Computed values

According to r2SCAN, Ir2O3F (space group R-3m) has a formation energy of -0.73 eV per atom.
According to HSE06, BaSr2O3 (space group P-3m1) has a theoretical band gap of 4.15 eV.
According to r2SCAN, TaRh3Ge3 (space group Cmcm) has a formation energy of -0.37 eV per atom.
At the r2SCAN level, BeAlBO4 (space group Pnma) shows a magnetic moment of 0.00 μB per atom.
At the r2SCAN level, K2Ti5Te8 (space group Pm) shows a density of 5.25 g/cm³, a cohesive energy of 3.81 eV/atom and a states at Fermi level of 0.295 per eV per atom.
According to r2SCAN, Zr3Be3Si2B (space group Cmcm) has a shear modulus of 134 GPa and a Young's modulus of 312 GPa.
At the HSE06 level, Al2Sb3F15 (space group P31m) shows a theoretical band gap of 6.72 eV.
According to r2SCAN, Ca2AlF7 (space group Pnma) has a volume of 12.8 Å³ per atom. Experimentally, Ca2AlF7 (Pnma) has a volume of 12.84 Å³/atom (diffraction).
At the r2SCAN level, CuGaMoO5 (space group P2_1/c) shows a formation energy of -1.73 eV per atom.
At the r2SCAN level, WRe3C2 (space group P-6m2) shows a volume of 11.7 Å³ per atom.
At the r2SCAN+rVV10 level, ordered Sn0.5Ge0.5Sb (space group Cm) (non-spin-polarized) shows a formation energy of 0.03 eV per atom.
At the r2SCAN level, TiMn4Al3 (space group R-3m) shows a theoretical band gap of 0.00 eV.
According to r2SCAN+rVV10, Nb4Mn8AlSn3 (space group Pm-3m) has a volume of 16.1 Å³ per atom.
At the HSE06 level, AgAsO3 (space group C2/c) shows a theoretical band gap of 2.31 eV.
According to PET-OMat, harmonic, on a structure that the potential relaxed and DFT didn't, Sc5C3As (space group Cmcm) has a lowest optical phonon at Γ (negative if imaginary) by a learned potential of -53 cm⁻¹, a highest phonon at Γ without the LO shift by a learned potential of 1335 cm⁻¹, a lowest phonon among the waves that double the cell (negative if imaginary) by a learned potential of -53 cm⁻¹, a most imaginary phonon (negative, or 0 if there is none) by a learned potential of -53 cm⁻¹ and a top of the phonon spectrum by a learned potential of 1335 cm⁻¹.
At the r2SCAN level, TiFeGe (space group Pnma) shows a density of 6.83 g/cm³, a cohesive energy of 4.92 eV/atom and a states at Fermi level of 0.249 per eV per atom.
At the r2SCAN level, TaAs (space group P6_3/mmc) shows a bulk modulus of 184 GPa.
According to r2SCAN, InB (space group R-3m) has a volume of 16.3 Å³ per atom.
According to r2SCAN, SrLaMo (space group Pbcm) has a density of 4.78 g/cm³, an energy above competing phases of 75 meV/atom, a cohesive energy of 3.71 eV/atom and a states at Fermi level of 0.82 per eV per atom.
According to r2SCAN+D4, TeO2 (space group P2_1/c) has a density of 6.68 g/cm³, an energy above competing phases of 367 meV/atom and a states at Fermi level of 0.20 per eV per atom. Experimentally, TeO2 (paratellurite, P41212) has a density of 6 g/cm³ (293 K).
According to LDA, Pa2GeS (space group R-3m) (compare: elements) has a volume in LDA of 21.72 Å³ per atom and a formation energy in LDA of -1.091 eV per atom.
At the r2SCAN+rVV10 level, La2(Te2O4)(SO4)2 (space group P-1) shows a density of 4.98 g/cm³, an energy above competing phases of 42 meV/atom and a cohesive energy of 5.12 eV/atom.
At the r2SCAN level, the (11-20) KTlBiF6 surface (space group P31c) shows a surface energy of 0.33 J/m².
According to SCAN, Li3As (space group P6_3/mmc) has a volume of 15.8 Å³ per atom. In experiments on it, the volume is 16.27 Å³/atom (diffraction).